Relaxed structures from a DFT study of Pt on As's site in As2Se3 (P21/c)

They can include metastable forms and reference structures, such as a clean host or a free molecule. Learned potentials proposed many of the starting structures, and made any amorphous part.

A periodic cell (As23PtSe36, charge -2, atomic moments summing to 0.7 μB), relaxed in r2SCAN+rVV10 with forces of up to 0.14 eV/Å left:
60
Lattice="0 9.9959 0 0.1042 0 12.0943 12.9675 0 0.0064" pbc="T T T"
As 9.407 3.325 0.018
As 8.066 6.788 0.116
As 12.321 6.814 0.132
As 3.602 6.69 0.174
Se 8.649 8.872 1.141
Se 4.339 8.767 1.158
Se 12.839 8.95 1.193
Se 2.115 1.876 1.345
Se 6.338 1.966 1.415
Se 10.661 1.947 1.605
Se 6.561 5.919 1.831
Se 2.028 5.99 1.828
Se 10.789 6.01 1.865
As 5.891 8.01 2.829
As 10.247 8.154 2.841
As 1.435 8.283 2.87
As 0.637 2.679 3.124
As 4.827 2.928 3.118
As 9.312 2.916 3.408
Se 0.166 0.605 4.148
Se 4.318 0.819 4.175
Se 8.519 0.806 4.281
Se 4.496 6.977 4.554
Se 8.863 7.044 4.556
Se 0.145 7.06 4.567
Se 2.218 3.715 4.707
Se 6.356 3.773 4.808
Se 10.841 3.57 5.112
As 2.757 1.716 5.875
As 6.937 1.727 5.892
As 1.576 8.223 6.171
As 5.919 8.159 6.167
As 10.248 8.246 6.177
As 11.563 1.674 6.642
Se 2.224 6.143 7.2
Se 6.608 6.128 7.238
Se 10.859 6.189 7.247
Se 8.426 2.95 7.417
Se 4.187 2.942 7.473
Se 0.163 3.169 7.515
Se 0.109 9.047 7.92
Se 4.418 9.021 7.885
Se 8.684 9.086 7.875
As 3.774 6.912 8.888
As 8.155 6.972 8.913
As 12.391 6.956 8.946
Pt 11.327 2.512 9.048
As 2.748 1.964 9.204
As 7.297 1.964 9.288
Se 2.304 4.086 10.249
Se 6.642 4.037 10.297
Se 9.477 1.517 10.432
Se 2.393 7.959 10.602
Se 6.729 7.985 10.617
Se 11.038 8.087 10.612
Se 12.921 1.292 10.737
Se 11.132 4.433 10.749
Se 4.397 1.145 10.817
As 0.733 3.164 11.938
As 5.009 3.164 11.924

A periodic cell (As23PtSe36, charge -2, atomic moments summing to 0.7 μB), relaxed in r2SCAN+rVV10 with forces of up to 0.15 eV/Å left:
60
Lattice="0 9.9959 0 0.1042 0 12.0943 12.9675 0 0.0064" pbc="T T T"
As 9.183 2.972 0.064
As 3.713 6.684 0.155
As 12.259 6.662 0.186
As 8.126 6.764 0.213
Se 0.024 8.807 1.072
Se 4.38 8.748 1.17
Se 8.664 8.872 1.209
Se 1.836 1.885 1.369
Se 6.314 1.673 1.472
Se 10.738 1.853 1.591
Se 2.17 5.927 1.883
Se 6.569 5.872 1.896
Se 10.749 6.007 1.976
As 1.528 8.077 2.814
As 5.946 7.985 2.867
As 10.242 8.166 2.916
As 4.914 2.787 3.139
As 0.622 2.993 3.155
As 9.283 2.83 3.281
Se 4.3 0.756 4.268
Se 0.091 0.95 4.337
Se 8.672 0.778 4.397
Se 0.151 7.052 4.543
Se 2.408 3.804 4.626
Se 4.541 6.983 4.593
Se 8.874 7.094 4.621
Se 6.446 3.689 4.796
Se 10.799 3.733 4.898
As 2.79 1.817 5.916
As 7.066 1.704 5.984
As 11.686 1.867 6.175
As 5.949 8.164 6.22
As 1.529 8.293 6.2
As 10.34 8.274 6.259
Se 6.632 6.098 7.225
Se 10.808 6.078 7.19
Se 2.217 6.164 7.178
Se 0.305 3.34 7.258
Se 8.486 2.928 7.54
Se 4.264 2.967 7.517
Se 4.426 8.991 7.928
Se 13.018 9.038 7.869
Se 8.75 9.023 7.951
As 12.397 6.449 8.907
As 3.779 6.848 8.871
As 8.197 6.874 8.917
As 2.762 2.035 9.223
As 7.256 1.829 9.326
Pt 12.014 3.892 9.255
Se 6.609 3.893 10.387
Se 2.512 4.126 10.382
Se 12.642 1.783 10.452
Se 2.383 7.844 10.614
Se 11.11 7.828 10.569
Se 6.766 7.853 10.643
Se 9.126 1.114 10.676
Se 4.301 1.044 10.838
Se 10.45 4.616 10.901
As 0.681 3.335 11.887
As 5.036 2.987 12.019

A periodic cell (As23PtSe36, charge -2, atomic moments summing to 0.6 μB), relaxed in r2SCAN+rVV10 with forces of up to 0.15 eV/Å left:
60
Lattice="0 9.9959 0 0.1042 0 12.0943 12.9675 0 0.0064" pbc="T T T"
As 9.065 3.144 0.018
As 3.756 6.696 0.169
As 8.122 6.796 0.22
As 12.312 6.795 0.174
Se 0.09 8.872 1.128
Se 4.407 8.757 1.191
Se 8.657 8.892 1.236
Se 1.733 2.002 1.307
Se 6.278 1.77 1.439
Se 10.641 2.034 1.547
Se 2.175 5.946 1.872
Se 6.569 5.884 1.892
Se 10.833 6.034 1.949
As 1.61 8.092 2.847
As 5.961 7.984 2.89
As 10.253 8.157 2.921
As 4.868 2.836 3.135
As 0.547 3.056 3.14
As 9.19 2.991 3.258
Se 4.288 0.766 4.21
Se 12.926 0.964 4.18
Se 8.629 0.882 4.293
Se 2.345 3.774 4.645
Se 4.556 6.978 4.613
Se 0.21 7.066 4.571
Se 8.902 7.073 4.63
Se 6.367 3.72 4.834
Se 10.718 3.83 4.909
As 7.059 1.709 5.946
As 2.742 1.753 5.866
As 11.556 1.835 6.036
As 1.598 8.249 6.225
As 5.999 8.164 6.212
As 10.315 8.266 6.22
Se 0.221 3.078 7.219
Se 6.672 6.106 7.243
Se 2.26 6.159 7.219
Se 4.165 2.897 7.508
Se 8.473 2.925 7.521
Se 11.098 5.79 7.555
Se 0.091 9.044 7.927
Se 4.49 9.014 7.926
Se 8.798 9.035 7.899
As 3.857 6.886 8.888
As 8.265 6.892 8.912
Pt 11.726 3.736 9.041
As 12.588 6.869 9.027
As 2.674 2.001 9.243
As 7.171 1.869 9.29
Se 6.494 3.95 10.306
Se 2.378 4.146 10.288
Se 12.5 1.843 10.445
Se 2.497 7.921 10.632
Se 6.8 7.879 10.634
Se 11.143 8.082 10.65
Se 10.331 4.669 10.74
Se 8.939 1.184 10.769
Se 4.255 1.079 10.869
As 0.558 3.422 11.832
As 4.966 3.061 11.988

A periodic cell (As23PtSe36, charge -3), relaxed in r2SCAN+rVV10 with forces of up to 0.14 eV/Å left:
60
Lattice="0 9.9959 0 0.1042 0 12.0943 12.9675 0 0.0064" pbc="T T T"
As 12.195 6.705 0.026
As 3.693 6.724 0.122
As 8.073 6.81 0.113
Se 0.039 8.751 1.144
Se 4.327 8.777 1.186
Se 8.657 8.874 1.19
Se 6.301 1.97 1.512
Se 2.051 1.857 1.643
Se 10.859 1.608 1.682
Se 2.152 5.843 1.791
Se 6.549 5.924 1.828
Se 10.683 5.913 1.773
As 1.526 7.941 2.84
As 5.924 8.025 2.84
As 10.255 8.051 2.823
As 9.385 2.841 3.172
As 0.628 2.903 3.236
As 4.84 2.939 3.224
Se 8.586 0.858 4.319
Se 4.312 0.875 4.353
Se 0.05 0.897 4.492
Se 8.832 7.075 4.528
Se 0.137 6.93 4.558
Se 4.541 7.015 4.577
Se 6.47 3.824 4.811
Se 10.791 3.734 4.914
Se 2.203 3.834 4.861
As 2.772 1.846 6.03
As 7.096 1.84 5.985
As 10.267 8.384 6.092
As 1.496 8.248 6.172
As 5.947 8.243 6.174
As 11.518 1.822 6.255
Se 10.702 6.27 7.132
Se 2.229 6.183 7.237
Se 6.645 6.209 7.22
Se 4.202 3.066 7.595
Se 8.51 3.075 7.563
Se 12.82 3.154 7.757
Se 12.963 9.112 7.765
Se 8.732 9.216 7.793
Se 4.426 9.079 7.884
As 12.201 6.737 8.94
As 3.796 6.949 8.868
As 8.214 7.085 8.857
As 2.736 2.012 9.286
As 7.173 2.033 9.322
Pt 11.668 2.814 10.036
Se 10.647 4.986 10.075
Se 2.215 4.069 10.402
Se 6.595 4.101 10.416
Se 2.396 7.942 10.607
Se 6.726 7.99 10.594
Se 11.061 8.163 10.591
Se 0.153 0.959 10.78
Se 8.72 1.036 10.823
Se 4.349 1.173 10.915
As 10.008 2.849 11.839
As 0.559 2.975 11.908
As 4.993 3.189 12.016

A periodic cell (As23PtSe36, charge -1), relaxed in r2SCAN+rVV10 with forces of up to 0.32 eV/Å left:
60
Lattice="0 9.9959 0 0.1042 0 12.0943 12.9675 0 0.0064" pbc="T T T"
As 9.008 3.145 0.004
As 3.758 6.692 0.189
As 12.344 6.805 0.18
As 8.147 6.742 0.274
Se 0.07 8.89 1.135
Se 4.439 8.759 1.184
Se 1.677 2.03 1.273
Se 8.706 8.851 1.267
Se 6.262 1.76 1.442
Se 10.615 2.044 1.51
Se 6.575 5.879 1.941
Se 2.173 5.965 1.887
Se 10.875 6.019 1.954
As 1.632 8.128 2.833
As 5.96 7.993 2.907
As 10.298 8.126 2.956
As 4.86 2.825 3.14
As 0.509 3.07 3.139
As 9.141 2.931 3.24
Se 4.255 0.764 4.216
Se 12.919 0.957 4.159
Se 8.613 0.825 4.295
Se 2.316 3.789 4.638
Se 4.545 6.979 4.612
Se 8.915 6.993 4.649
Se 0.262 7.088 4.573
Se 6.369 3.7 4.831
Se 10.666 3.802 4.89
As 7.048 1.69 5.948
As 2.727 1.768 5.858
As 11.527 1.831 5.986
As 5.988 8.151 6.218
As 1.69 8.275 6.195
As 10.326 8.046 6.316
Se 0.144 3.141 7.199
Se 2.276 6.183 7.229
Se 6.607 6.077 7.253
Se 11.293 5.911 7.376
Se 4.157 2.918 7.497
Se 8.469 2.891 7.527
Se 8.818 8.929 7.943
Se 4.508 9.014 7.943
Se 0.203 9.106 7.93
As 8.206 6.805 8.936
As 3.87 6.898 8.915
Pt 11.614 3.795 9.001
As 12.706 6.979 9.033
As 2.677 2.041 9.247
As 7.153 1.85 9.291
Se 6.473 3.929 10.299
Se 2.386 4.192 10.294
Se 12.452 1.982 10.394
Se 11.177 8.08 10.617
Se 10.278 4.697 10.735
Se 6.822 7.819 10.669
Se 2.508 7.933 10.655
Se 8.924 1.166 10.777
Se 4.239 1.082 10.864
As 0.561 3.511 11.833
As 4.954 3.059 11.996

A periodic cell (As23PtSe36, charge -2, atomic moments summing to 0.7 μB), relaxed in r2SCAN+rVV10 with forces of up to 0.15 eV/Å left:
60
Lattice="0 9.9959 0 0.1042 0 12.0943 12.9675 0 0.0064" pbc="T T T"
As 3.691 6.709 0.113
As 12.224 6.722 0.051
As 8.06 6.865 0.069
Se 0.072 8.755 1.138
Se 8.63 8.932 1.129
Se 4.31 8.764 1.175
Se 6.3 1.915 1.553
Se 10.813 1.69 1.744
Se 1.982 1.847 1.684
Se 2.154 5.814 1.788
Se 6.561 5.932 1.778
Se 10.689 5.968 1.788
As 1.544 7.918 2.831
As 5.906 8.001 2.822
As 10.226 8.124 2.784
As 4.806 2.914 3.225
As 9.327 2.887 3.243
As 0.565 2.902 3.313
Se 8.541 0.867 4.309
Se 4.261 0.859 4.361
Se 12.969 0.88 4.534
Se 0.129 6.924 4.543
Se 8.841 7.094 4.498
Se 4.53 6.963 4.55
Se 6.396 3.831 4.824
Se 2.181 3.841 4.883
Se 10.754 3.76 4.965
As 7.022 1.828 5.954
As 2.746 1.847 6.053
As 5.92 8.198 6.149
As 10.269 8.365 6.072
As 1.51 8.201 6.157
As 11.449 1.813 6.274
Se 10.724 6.279 7.146
Se 2.185 6.148 7.246
Se 6.638 6.182 7.217
Se 8.456 3.073 7.512
Se 4.211 3.054 7.612
Se 8.682 9.204 7.747
Se 12.739 3.096 7.809
Se 4.388 9.032 7.849
Se 12.974 9.094 7.781
As 8.183 7.109 8.848
As 12.279 6.816 8.906
As 3.783 6.914 8.858
As 2.756 2.003 9.302
As 7.325 1.973 9.331
Pt 11.495 2.754 10.056
Se 10.641 4.985 10.079
Se 2.261 4.057 10.432
Se 9.381 1.19 10.481
Se 6.747 3.987 10.48
Se 2.402 7.93 10.591
Se 6.722 8.077 10.567
Se 11.078 8.143 10.586
Se 0.153 1.015 10.829
Se 4.38 1.142 10.906
As 0.62 2.987 11.968
As 9.938 2.999 11.974
As 5.042 3.134 12.025

A periodic cell (As47PtSe72, charge +2, atomic moments summing to 0.7 μB), relaxed in r2SCAN+rVV10:
120
Lattice="0.1042 9.9959 12.0943 -0.1042 9.9959 -12.0943 -12.9675 9.9959 -0.0064" pbc="T T T"
Se -2.465 11.992 -10.683
Se -6.399 15.889 -10.277
As -11.312 18.006 -9.262
As -3.895 12.993 -8.971
Se -4.489 10.845 -8.004
Se -0.123 10.868 -7.948
Se -12.727 16.993 -7.539
Se -8.411 16.973 -7.536
Se -2.347 13.739 -7.268
Se -6.518 13.749 -7.212
As -1.699 11.655 -6.255
As -5.884 11.65 -6.229
As -10.333 21.721 -6.206
As -2.643 8.211 -5.961
As -11.342 18.231 -5.934
As -7.025 18.211 -5.94
Se -2.044 6.168 -4.872
Se -2.03 16.129 -4.892
Se -10.707 16.167 -4.89
Se -6.389 16.161 -4.868
Se -8.898 12.95 -4.617
Se -8.958 22.947 -4.586
Se -4.359 12.916 -4.519
Se -0.451 12.855 -4.548
Se -4.174 9.098 -4.25
Se -12.852 19.082 -4.212
Se -8.522 19.061 -4.205
Se -4.192 19.056 -4.201
As -0.407 16.879 -3.258
As -4.778 6.994 -3.224
As -0.461 6.966 -3.218
As -9.131 16.943 -3.224
As -4.816 16.951 -3.215
Pt -2.19 12.177 -2.961
As -10.311 11.939 -2.893
As -5.926 11.959 -2.862
As -6.028 21.947 -2.854
As -10.383 21.968 -2.856
Se -2.258 4.07 -1.893
Se -10.906 14.045 -1.887
Se -6.532 14.045 -1.866
Se -10.988 24.091 -1.896
Se -2.43 14.294 -1.762
Se -6.184 8.015 -1.494
Se -1.895 7.956 -1.496
Se -1.868 17.734 -1.475
Se -6.223 17.938 -1.469
Se -10.54 17.956 -1.493
Se -3.982 11.342 -1.428
Se -8.704 11.144 -1.253
Se -0.521 11.374 -1.339
Se -0.09 1.15 -1.232
Se -8.798 21.188 -1.195
Se -4.427 21.166 -1.214
As -3.769 3.23 -0.174
As -12.427 13.198 -0.164
As -8.112 13.187 -0.168
As -12.551 23.299 -0.21
As -8.114 23.232 -0.134
As -3.797 13.354 0.013
As -0.5 6.739 0.104
As -4.79 6.766 0.093
As -9.15 16.724 0.105
As -4.844 16.695 0.127
As -9.124 26.725 0.1
As -0.381 16.669 0.158
Se -4.133 18.739 1.148
Se -12.841 18.816 1.105
Se -8.483 8.786 1.162
Se -4.174 8.825 1.151
Se -8.493 18.779 1.157
Se -12.793 28.769 1.155
Se -11.143 21.994 1.333
Se -11.006 11.996 1.428
Se -6.72 11.96 1.438
Se -6.69 21.978 1.432
Se -2.39 12.061 1.504
Se -2.007 5.924 1.844
Se -10.674 15.922 1.838
Se -10.603 25.88 1.848
Se -1.923 15.841 1.869
Se -6.344 15.869 1.86
As -6.903 7.995 2.823
As -2.595 8.043 2.829
As -6.932 17.992 2.832
As -2.551 17.97 2.811
As -11.257 18.056 2.793
As -12.415 12.999 3.169
As -8.11 12.985 3.176
As -12.464 22.987 3.158
As -8.025 22.978 3.21
As -3.826 13.016 3.264
Se -8.724 10.868 4.167
Se -4.408 10.877 4.199
Se -0.085 10.876 4.154
Se -8.6 20.864 4.216
Se -12.646 17.033 4.537
Se -3.989 7.005 4.563
Se -8.343 17.008 4.573
Se -3.964 16.987 4.556
Se -10.854 13.786 4.837
Se -10.826 23.748 4.781
Se -6.564 13.77 4.859
Se -2.223 13.778 4.894
As -5.925 11.714 5.924
As -1.563 11.708 5.911
As -10.184 21.713 5.881
As -11.243 18.25 6.141
As -6.917 18.224 6.15
As -2.581 8.206 6.17
Se -10.585 16.186 7.181
Se -6.25 16.184 7.218
Se -4.518 12.947 7.501
Se -0.137 12.932 7.482
Se -12.749 19.039 7.897
Se -8.415 19.073 7.879
As -9.021 16.957 8.866
As -1.566 11.949 9.21
Se -6.519 14.074 10.225
Se -10.434 17.955 10.601

A periodic cell (As47PtSe72, charge -3), relaxed in r2SCAN+rVV10:
120
Lattice="0.1042 9.9959 12.0943 -0.1042 9.9959 -12.0943 -12.9675 9.9959 -0.0064" pbc="T T T"
Se -2.441 11.998 -10.564
Se -6.503 15.856 -10.24
As -11.478 17.979 -9.287
As -3.799 13.007 -8.784
Se -4.448 10.893 -7.819
Se -0.108 10.895 -7.701
Se -12.818 16.949 -7.515
Se -8.46 16.988 -7.513
Se -6.589 13.797 -7.19
Se -2.223 13.757 -7.119
As -5.932 11.774 -6.089
As -10.286 21.802 -6.122
As -2.772 8.21 -5.915
As -11.415 18.207 -5.945
As -7.052 18.242 -5.938
As -1.563 11.807 -5.842
Se -2.11 6.149 -4.873
Se -10.714 16.175 -4.866
Se -2.361 16.326 -4.928
Se -6.356 16.239 -4.837
Se -4.446 12.93 -4.505
Se -8.891 13.046 -4.517
Se -8.888 23.024 -4.548
Se -0.221 13.104 -4.375
Se -4.298 19.288 -4.307
Se -4.248 9.039 -4.172
Se -12.909 19.052 -4.216
Se -8.578 19.096 -4.217
As -4.869 6.916 -3.199
As -0.517 6.927 -3.218
As -9.141 16.981 -3.206
As -4.766 17.163 -3.225
As -0.837 16.77 -3.135
As -10.302 12.024 -2.811
As -5.899 11.984 -2.779
As -10.349 21.968 -2.833
As -5.96 22.004 -2.828
Pt -1.444 12.802 -2.113
Se -2.348 15.026 -2.02
Se -2.242 4.123 -1.775
Se -10.87 14.123 -1.763
Se -6.462 14.099 -1.746
Se -10.87 24.034 -1.741
Se -6.304 7.889 -1.477
Se -1.918 7.903 -1.472
Se -10.555 17.969 -1.472
Se -6.251 18.082 -1.467
Se -1.964 18.212 -1.48
Se -12.963 20.949 -1.332
Se -0.055 1.222 -1.152
Se -4.413 10.99 -1.212
Se -8.716 11.197 -1.182
Se -8.704 21.142 -1.206
Se -4.376 21.204 -1.168
As -3.101 12.835 -0.338
As -12.516 22.962 -0.207
As -3.744 3.237 -0.053
As -8.019 13.22 -0.101
As -8.13 23.166 -0.084
As -12.384 13.244 -0.044
As -0.726 16.732 0.035
As -4.891 6.687 0.122
As -0.497 6.713 0.128
As -9.154 16.744 0.135
As -4.815 16.84 0.105
As -9.253 26.706 0.106
Se -4.23 8.753 1.131
Se -8.587 8.755 1.179
Se -12.777 18.761 1.161
Se -8.567 18.79 1.225
Se 0.004 18.782 1.207
Se -4.249 18.867 1.262
Se -6.667 11.926 1.474
Se -11.017 11.96 1.514
Se -6.687 21.961 1.514
Se -2.152 11.617 1.583
Se -10.84 21.91 1.558
Se -2.03 5.877 1.841
Se -10.652 15.843 1.848
Se -6.346 15.919 1.803
Se -2.199 15.906 1.796
Se -10.792 25.856 1.795
As -6.98 7.993 2.827
As -2.631 8.015 2.798
As -11.279 17.946 2.879
As -6.966 17.994 2.864
As -2.648 18.016 2.875
As -3.627 12.857 3.075
As -8.034 12.977 3.191
As -12.296 22.936 3.153
As -12.423 12.959 3.289
As -8.092 22.957 3.256
Se -4.346 10.855 4.232
Se -8.652 10.904 4.254
Se -12.87 20.886 4.315
Se -8.622 20.865 4.329
Se -4.043 7.085 4.532
Se -12.751 16.983 4.562
Se -8.357 16.966 4.592
Se -4.069 16.982 4.592
Se -6.404 13.814 4.784
Se -2.147 13.759 4.779
Se -10.792 13.818 4.852
Se -10.78 23.805 4.859
As -5.839 11.797 5.928
As -1.464 11.772 5.967
As -10.185 21.783 5.987
As -2.613 8.433 6.096
As -6.981 18.208 6.194
As -11.429 18.313 6.19
Se -6.347 16.148 7.236
Se -10.774 16.229 7.238
Se -4.455 13.044 7.537
Se -0.141 13.1 7.559
Se -0.001 9.198 7.748
Se -8.491 19.056 7.912
As -9.171 16.934 8.868
As -1.513 12.027 9.276
Se -6.478 14.087 10.313
Se -10.545 17.949 10.62

A periodic cell (As47PtSe72, charge +1), relaxed in r2SCAN+rVV10:
120
Lattice="0.1042 9.9959 12.0943 -0.1042 9.9959 -12.0943 -12.9675 9.9959 -0.0064" pbc="T T T"
Se -2.476 12.03 -10.658
Se -6.435 15.918 -10.276
As -11.338 18.014 -9.244
As -3.909 13.037 -8.958
Se -4.5 10.882 -8
Se -0.131 10.884 -7.935
Se -12.758 16.994 -7.533
Se -8.424 16.984 -7.533
Se -6.541 13.784 -7.189
Se -2.373 13.754 -7.23
As -1.721 11.66 -6.254
As -5.894 11.68 -6.222
As -10.332 21.733 -6.195
As -2.678 8.215 -5.951
As -11.371 18.221 -5.924
As -7.037 18.222 -5.935
Se -2.079 6.176 -4.869
Se -10.711 16.164 -4.893
Se -6.379 16.183 -4.866
Se -2.037 16.164 -4.885
Se -8.909 12.963 -4.605
Se -8.966 22.959 -4.567
Se -0.468 12.83 -4.53
Se -4.394 12.946 -4.495
Se -4.203 9.106 -4.239
Se -12.887 19.067 -4.21
Se -8.546 19.065 -4.211
Se -4.213 19.093 -4.213
As -4.808 7.003 -3.208
As -0.493 6.951 -3.209
As -0.439 16.935 -3.234
As -9.15 16.951 -3.217
As -4.809 16.985 -3.211
Pt -2.22 12.175 -2.951
As -10.317 11.954 -2.878
As -5.959 11.985 -2.854
As -10.382 21.972 -2.843
As -6.027 21.971 -2.845
Se -2.248 4.085 -1.88
Se -10.894 14.067 -1.871
Se -10.999 24.096 -1.887
Se -6.538 14.071 -1.845
Se -2.451 14.278 -1.749
Se -6.208 8.039 -1.49
Se -1.915 7.956 -1.497
Se -1.873 17.869 -1.48
Se -10.558 17.976 -1.502
Se -6.224 17.979 -1.482
Se -4.028 11.345 -1.409
Se -0.552 11.367 -1.344
Se -0.098 1.18 -1.195
Se -8.717 11.173 -1.221
Se -8.804 21.204 -1.174
Se -4.437 21.196 -1.192
As -3.771 3.259 -0.165
As -12.422 13.232 -0.153
As -8.115 13.22 -0.151
As -12.579 23.301 -0.22
As -8.127 23.254 -0.131
As -3.825 13.352 0.026
As -4.819 6.788 0.103
As -0.518 6.755 0.113
As -4.847 16.745 0.123
As -0.429 16.728 0.148
As -9.167 16.758 0.107
As -9.15 26.75 0.109
Se -12.851 18.838 1.095
Se -8.501 18.809 1.148
Se -8.509 8.806 1.17
Se -4.185 8.844 1.151
Se -4.139 18.783 1.15
Se -12.801 28.797 1.171
Se -11.194 21.999 1.335
Se -6.701 22.014 1.448
Se -11.024 12.019 1.457
Se -6.709 11.998 1.451
Se -2.409 12.072 1.522
Se -2.03 5.942 1.847
Se -10.69 15.948 1.833
Se -6.353 15.91 1.847
Se -10.654 25.897 1.835
Se -1.97 15.873 1.851
As -6.931 8.023 2.835
As -2.611 8.065 2.832
As -6.943 18.032 2.829
As -2.575 17.996 2.825
As -11.276 18.081 2.794
As -12.429 13.022 3.187
As -8.114 13.017 3.195
As -12.488 23.01 3.156
As -8.028 23.019 3.223
As -3.822 13.05 3.279
Se -8.704 10.893 4.183
Se -4.401 10.912 4.223
Se -0.083 10.895 4.165
Se -8.606 20.899 4.218
Se -12.657 17.044 4.529
Se -3.999 7.026 4.56
Se -8.346 17.03 4.557
Se -3.993 17.001 4.551
Se -10.849 23.764 4.786
Se -10.867 13.798 4.865
Se -6.57 13.803 4.878
Se -2.224 13.804 4.916
As -5.924 11.747 5.938
As -1.56 11.734 5.919
As -10.196 21.734 5.879
As -11.257 18.257 6.14
As -2.594 8.231 6.171
As -6.938 18.247 6.154
Se -10.595 16.202 7.184
Se -6.269 16.208 7.214
Se -4.52 12.983 7.522
Se -0.14 12.956 7.502
Se -12.764 19.075 7.883
Se -8.45 19.092 7.874
As -9.041 16.977 8.875
As -1.559 11.961 9.225
Se -6.517 14.095 10.24
Se -10.448 17.986 10.603

A periodic cell (As47PtSe72, charge -1), relaxed in r2SCAN+rVV10:
120
Lattice="0.1042 9.9959 12.0943 -0.1042 9.9959 -12.0943 -12.9675 9.9959 -0.0064" pbc="T T T"
Se -2.462 12.068 -10.575
Se -6.435 15.945 -10.249
As -11.384 18.012 -9.247
As -3.838 13.055 -8.808
Se -4.479 10.93 -7.879
Se -0.118 10.95 -7.732
Se -12.795 17.004 -7.528
Se -8.431 17.004 -7.519
Se -6.691 13.812 -7.214
Se -2.29 13.813 -7.108
As -6.034 11.749 -6.191
As -10.275 21.806 -6.15
As -2.72 8.3 -5.9
As -1.568 11.85 -5.897
As -11.377 18.221 -5.937
As -7.039 18.239 -5.919
Se -2.106 6.236 -4.856
Se -10.71 16.171 -4.877
Se -6.339 16.211 -4.853
Se -2.113 16.288 -4.87
Se -8.906 12.946 -4.569
Se -4.563 12.953 -4.627
Se -0.237 13.169 -4.36
Se -4.261 9.13 -4.188
Se -12.878 19.096 -4.239
Se -8.559 19.075 -4.199
Se -4.286 19.223 -4.242
As -4.846 7.012 -3.192
As -0.507 6.99 -3.205
As -9.147 16.956 -3.205
As -0.556 17.035 -3.176
As -4.795 17.098 -3.196
As -10.332 21.979 -2.889
As -5.718 11.905 -2.808
As -10.335 11.969 -2.843
As -6.003 22.017 -2.831
Pt -1.718 12.396 -2.546
Se -2.74 14.549 -2.003
Se -2.259 4.142 -1.809
Se -6.475 13.974 -1.821
Se -10.876 14.089 -1.821
Se -10.909 24.053 -1.833
Se -6.25 8.042 -1.472
Se -1.925 7.965 -1.478
Se -0.04 10.955 -1.469
Se -10.549 17.975 -1.481
Se -6.255 18.04 -1.467
Se -1.912 18.139 -1.46
Se -3.7 11.429 -1.382
Se -0.121 1.238 -1.151
Se -8.775 11.145 -1.192
Se -8.755 21.176 -1.199
Se -4.416 21.247 -1.161
As -12.557 22.984 -0.312
As -3.769 3.293 -0.081
As -8.061 13.172 -0.148
As -12.408 13.269 -0.096
As -3.787 13.515 -0.105
As -8.15 23.218 -0.125
As -4.841 6.815 0.116
As -0.517 6.793 0.143
As -9.165 16.753 0.137
As -4.843 16.835 0.139
As -0.573 16.806 0.115
As -9.19 26.734 0.128
Se -4.199 8.882 1.14
Se -12.801 18.857 1.145
Se -8.55 8.796 1.183
Se -8.533 18.814 1.18
Se -4.22 18.884 1.208
Se -12.836 28.83 1.184
Se -11.098 21.972 1.44
Se -11.055 12.003 1.507
Se -6.665 11.958 1.453
Se -2.311 12.209 1.478
Se -6.711 22.025 1.478
Se -6.344 15.948 1.848
Se -10.733 25.893 1.819
Se -2.051 5.992 1.868
Se -10.688 15.922 1.855
Se -2.074 15.986 1.86
As -6.955 8.051 2.846
As -2.628 8.128 2.83
As -11.284 18.047 2.849
As -6.969 18.048 2.859
As -2.631 18.107 2.865
As -8.083 12.988 3.172
As -3.745 13.123 3.205
As -12.453 23.035 3.151
As -8.138 23.018 3.189
As -12.421 13.024 3.271
Se -8.669 10.897 4.217
Se -4.32 10.988 4.193
Se -0.097 10.95 4.213
Se -8.716 20.902 4.195
Se -4.019 7.114 4.566
Se -12.705 17.045 4.569
Se -8.362 17.017 4.581
Se -4.024 17.082 4.59
Se -10.769 13.841 4.845
Se -6.532 13.835 4.829
Se -10.856 23.804 4.83
Se -2.209 13.887 4.908
As -5.867 11.802 5.91
As -1.575 11.822 5.944
As -10.232 21.763 5.908
As -2.64 8.36 6.171
As -11.295 18.258 6.172
As -6.974 18.254 6.18
Se -10.683 16.201 7.235
Se -6.298 16.21 7.227
Se -8.757 13.034 7.514
Se -0.161 13.041 7.545
Se -4.508 13.054 7.53
Se -12.783 19.139 7.895
Se -8.491 19.08 7.899
As -9.089 16.956 8.888
As -1.574 12.028 9.266
Se -6.509 14.119 10.28
Se -10.475 17.973 10.622
